DFT results

- In<sub>2</sub>GaPAs<sub>2</sub> in Cm, uniaxial strain ε = +1% along [001]: MACE-MPA-0 (machine-learned potential) E<sub>strained</sub> − E<sub>unstrained</sub> 0.597 meV/atom, uniaxial normal stress (compression negative) 0.713 GPa
- Pb4C3Ge in Amm2: rev-vdW-DF2 formation energy 1.3 eV/atom
- CuWSe<sub>4</sub> in P2/m: DFT (LDA) mean density of states in a window of roughly ±0.2 eV centred on E<sub>F</sub> 0.498 states/eV per atom
- SnO in Pmn2<sub>1</sub>: HSE06@PBE calculated E<sub>g</sub> 2.0 eV [measured: SnO (P4/nmm): band gap = 0.7 eV]